When tungsten oxide (W5O12) (Pbcn) is calculated with r²SCAN+U, the ΔE_f is -2.03 eV per atom.
When lithium iron(III) pyrophosphate (P2_1) is calculated with r²SCAN+U, the mean atomic volume is 11.7 Å^3/atom. In experiments on it, the volume is 11.60 Å³/atom (diffraction).
We ran DD-r²SCANH with spin-orbit coupling on V(AsO3)(O2) (Cc) and found that its theoretical band gap E_g is 4.31 eV.
When Cd3MnFe4Ga4S16 (P-42m) is calculated with HSE (remark: the magnetic order is undecided), the magnetization M is 0.18 Bohr magnetons per atom.
We ran a fit to the RPA's screening (on r²SCAN's bands) on barium orthotitanate (I4/mmm) and found that its screening wavenumber is 1.40 Å⁻¹.
We ran r²SCAN+U on the (10-14) surface of lanthanum copper indium oxide (La3Cu2InO9) (P-3c1) and found that its surface energy is 1.06 J/m².
We ran r²SCAN+rVV10 on Cu4AuPO4 (P-1) and found that its maximum atomic magnetic moment μ_max is 0.70 μ_B, its J_s is 0.00 T, its unsigned degree of spin polarisation at E_F is 0.00 % and its E(lowest non-FM order) − E(FM) is -12 meV per magnetic atom.
When Mg3B7O13Cl (F-43c) is calculated with HSE, the theoretical band gap E_g is 7.98 eV.
We ran r²SCAN+rVV10 on CoAgAs (P21/m) and found that its ΔE_f is -0.09 eV per atom.
When TbCr3Te3 (P-3m1) is calculated with LDA, the energy gain of noncollinear order over the lowest collinear state is 31.0 meV per magnetic atom, the frozen-geometry noncollinear (NCL) energy gain is 49.8 meV per magnetic atom, the E(lowest coplanar or collinear) − E(noncoplanar) is 0.0 meV per magnetic atom, the stabilization energy of the most stable spin configuration found, collinear or not, relative to the trial's own configuration is 31.0 meV per magnetic atom, the spin-spin angle θ_ij of the nearest noncollinear pair is 120 ° and the ΔE = E(FM) − E(lowest order, noncollinear included) is 324 meV per magnetic atom.
When Fe3B (P42/n) is calculated with r²SCAN, the crystal density is 7.50 g/cm3, the E_hull (compound itself excluded from the hull) is 18 meV per atom, the cohesive energy per atom is 5.21 eV per atom and the DOS(E_F) is 0.41 per eV per atom. In experiments on Fe3B (phase not stated), the density is 7.383 g/cm³ (X-ray).
We ran r²SCAN+rVV10 on ordered PdSe0.5S0.5 (I4/mmm) and found that its crystal density is 7.27 g/cm3, its E_hull (compound itself excluded from the hull) is 132 meV per atom, its cohesive energy per atom is 3.96 eV per atom and its DOS(E_F) is 0.56 per eV per atom.
We ran r²SCAN on magnesium gallium oxide (Mg2Ga2O5) (C2) and found that its E_hull (compound itself excluded from the hull) is 28 meV per atom and its cohesive energy per atom is 5.08 eV per atom.
We ran r²SCAN+rVV10 on bismuth ruthenium oxide (BiRuO5) (C2/c) and found that its maximum atomic magnetic moment μ_max is 0.33 μ_B, its J_s is 0.00 T and its E(lowest non-FM order) − E(FM) is -7 meV per magnetic atom.
We ran r²SCAN+rVV10 on BrF (P212121) and found that its ΔE_f is -0.60 eV per atom.
When the (10-1) surface of calcium carbonate (P-1) is calculated with r²SCAN, the surface energy is 0.55 J/m². Measurements on CaCO3 (R-3c) find a surface energy of 0.23 J/m² (single crystal, solid-vapour).
We ran r²SCAN+U on copper beryllium oxide (CuBe4O5) (P4_2/mmc) and found that its mean atomic volume is 7.6 Å^3/atom.
When the (001) surface of CsBi (P212121) is calculated with r²SCAN+rVV10, the surface energy is 0.21 J/m².
We ran r²SCAN on GeSi2N4 (Pnma) and found that its theoretical band gap E_g is 3.40 eV.
We ran r²SCAN+rVV10 on silver gold bismuth oxide (AgAu2BiO) (P-1) and found that its crystal density is 13.25 g/cm3, its E_hull (compound itself excluded from the hull) is 52 meV per atom, its cohesive energy per atom is 3.67 eV per atom and its DOS(E_F) is 0.20 per eV per atom.
When barium silicofluoride (R-3m) is calculated with r²SCAN+rVV10, the crystal density is 4.53 g/cm3, the E_hull (compound itself excluded from the hull) is -183 meV per atom and the cohesive energy per atom is 5.44 eV per atom. Experimentally, it has a density of 4.29 g/cm³ (294 K).
When the (051) surface of FeNi2 (Immm) is calculated with r²SCAN, the WF is 4.56 eV.
We ran r²SCAN on cobalt tin germanide (CoSnGe) (Pc) and found that its ΔE_f is 0.03 eV per atom.
When Nb4V3Mn11 (P-3m1) is calculated with GGA-PBEsol (remark: the magnetic order is undecided), the maximum atomic magnetic moment μ_max is 0.34 μ_B, the J_s is 0.09 T, the unsigned degree of spin polarisation at E_F is 3 % and the E(lowest non-FM order) − E(FM) is 1 meV per magnetic atom.
When SrCoO2F (P2_1) is calculated with HSE, the theoretical lowest direct bandgap is 4.41 eV and the crystal density is 5.24 g/cm3.
We ran r²SCAN+rVV10 on Te2Se2O3 (P-1) and found that its mean atomic volume is 22.9 Å^3/atom.
When monoclinic Cu2SiS3 is calculated with r²SCAN, the mean atomic volume is 17.4 Å^3/atom.
When titanium manganese iron silicide (Ti4Mn5FeSi2) (P2/m) is calculated with r²SCAN, the bulk elastic modulus is 132 GPa.
When intermetallic ErMn2 (P6_3/mmc) is calculated with r²SCAN, the ΔE_f is -0.11 eV per atom.
We ran r²SCAN on Li2Mg9Ni4HfO16 (I4/mmm) and found that its magnetization M is 0.00 Bohr magnetons per atom.
We ran r²SCAN on VIr (Pm-3m) and found that its magnetization M is 0.94 Bohr magnetons per atom.
When titanium niobium oxide (TiNbO4) (C2/m) is calculated with r²SCAN+U, the mean atomic volume is 11.1 Å^3/atom.